DFT results

- Hf3Sc3Ru4Ga2 (space group I4/mmm, tetragonal): PET-OMat-S (machine-learned potential) polycrystalline shear wave velocity 2.732 km/s, Debye characteristic temperature from elastic data 348.7 K
- B3AlP3As (space group Amm2, orthorhombic): PBEsol polycrystalline shear wave velocity 5.011 km/s, Debye characteristic temperature from elastic data 682.0 K
- ordered Al0.6Ga0.4As (space group R3m, rhombohedral): r²SCAN polycrystalline shear wave velocity 3.258 km/s, Debye characteristic temperature from elastic data 379.4 K
- Sn2PbO6 (space group Cm, monoclinic): SevenNet-l3i5 (machine-learned potential) polycrystalline shear wave velocity 2.317 km/s, Debye characteristic temperature from elastic data 321.1 K
- ScTi2N (space group Cmmm, orthorhombic): HSE06 polycrystalline shear wave velocity 4.242 km/s, Debye characteristic temperature from elastic data 568.4 K
- RuPt (space group P4/mmm, tetragonal): r²SCAN polycrystalline shear wave velocity 3.075 km/s, Debye characteristic temperature from elastic data 419.1 K
- Ta2NbSi2 (space group P4/mbm, tetragonal): PBEsol polycrystalline shear wave velocity 3.365 km/s, Debye characteristic temperature from elastic data 446.3 K
- rock-salt GaN (space group Fm-3m): r²SCAN polycrystalline shear wave velocity 4.723 km/s, Debye characteristic temperature from elastic data 736.9 K; vs measured: GaN (P63mc): transverse speed of sound 4.444 km/s (single crystal, average of measured single-crystal elastic constants), Debye temperature 592 K (calorimetric, T→0 limit from published cryogenic heat capacities)
- ordered Ba0.5Sr0.5Cd2ZnAg (space group Amm2, orthorhombic): MACE-MPA-0 (machine-learned potential) polycrystalline shear wave velocity 1.429 km/s, Debye characteristic temperature from elastic data 161.5 K
- Sr4MnCuO6 (space group C2/m): CHGNet 0.3.0 (machine-learned potential) polycrystalline shear wave velocity 2.795 km/s, Debye characteristic temperature from elastic data 375.3 K
- Na4InI5 (space group Immm): PBEsol polycrystalline shear wave velocity 1.415 km/s, Debye characteristic temperature from elastic data 144.5 K
- Sr5Mg3Ge4 (space group P-43m): PET-OMAD-S (machine-learned potential) polycrystalline shear wave velocity 1.776 km/s, Debye characteristic temperature from elastic data 190.5 K
- Al4AsP3 (space group P3m1): PBEsol polycrystalline shear wave velocity 3.951 km/s, Debye characteristic temperature from elastic data 474.7 K
- ordered TaAs0.75P1.25 (space group P1, triclinic): r²SCAN polycrystalline shear wave velocity 3.558 km/s, Debye characteristic temperature from elastic data 457.6 K
- KTlSeS (space group Ima2, orthorhombic): PET-OMAD-S (machine-learned potential) polycrystalline shear wave velocity 1.413 km/s, Debye characteristic temperature from elastic data 156.4 K
- Mg4NbSO4 (space group I4/m): PBEsol polycrystalline shear wave velocity 4.169 km/s, Debye characteristic temperature from elastic data 615.6 K
- Rb2K2BeAsP (space group R3m, rhombohedral): PET-OMAD-S (machine-learned potential) polycrystalline shear wave velocity 1.517 km/s, Debye characteristic temperature from elastic data 156.0 K
- La6N2O2Se3S (space group Cm, monoclinic): SevenNet-0 (machine-learned potential) polycrystalline shear wave velocity 2.203 km/s, Debye characteristic temperature from elastic data 253.0 K
- BiNbO4 (space group C2/c, monoclinic): PBEsol polycrystalline shear wave velocity 2.677 km/s, Debye characteristic temperature from elastic data 380.0 K
- GaPO2Se2 (space group P1, triclinic): PBEsol polycrystalline shear wave velocity 2.070 km/s, Debye characteristic temperature from elastic data 247.7 K
- Cr4Ir3Rh (space group I4/mmm, tetragonal): HSE06 polycrystalline shear wave velocity 3.745 km/s, Debye characteristic temperature from elastic data 531.5 K
- Ti2Ni5Pd (space group I4/mmm, tetragonal): PET-OMat-S (machine-learned potential) polycrystalline shear wave velocity 3.293 km/s, Debye characteristic temperature from elastic data 474.1 K
- HfSi2GeO8 (space group Cmmm, orthorhombic): PBEsol polycrystalline shear wave velocity 4.759 km/s, Debye characteristic temperature from elastic data 746.9 K
- Cs2NaAlBr5F (space group I4mm, tetragonal): PBEsol polycrystalline shear wave velocity 1.556 km/s, Debye characteristic temperature from elastic data 168.0 K
- Au3Sn6Bi2Sb (space group C2/m): PET-OMat-S (machine-learned potential) polycrystalline shear wave velocity 1.532 km/s, Debye characteristic temperature from elastic data 170.0 K
- RhPtAl2 (space group P4/mmm): HSE03 polycrystalline shear wave velocity 3.036 km/s, Debye characteristic temperature from elastic data 421.4 K
- Ca4PdPtAu2P4 (space group Imm2, orthorhombic): PBEsol polycrystalline shear wave velocity 2.459 km/s, Debye characteristic temperature from elastic data 301.4 K
- Y3AlIn2O9 (space group Cc, monoclinic): PBEsol polycrystalline shear wave velocity 3.516 km/s, Debye characteristic temperature from elastic data 497.4 K
- ordered Sr0.5Ca0.5La2InN (space group I4/mmm, tetragonal): PBEsol polycrystalline shear wave velocity 2.616 km/s, Debye characteristic temperature from elastic data 291.9 K
- Li2HfZn2In (space group I4/mmm, tetragonal): PET-OMAD-S (machine-learned potential) polycrystalline shear wave velocity 2.107 km/s, Debye characteristic temperature from elastic data 274.5 K
- MgZnSe2 (space group Pmc21): PBEsol polycrystalline shear wave velocity 2.127 km/s, Debye characteristic temperature from elastic data 245.8 K
- Sb3O4Br (space group P4/mmm, tetragonal): PBEsol polycrystalline shear wave velocity 2.538 km/s, Debye characteristic temperature from elastic data 332.3 K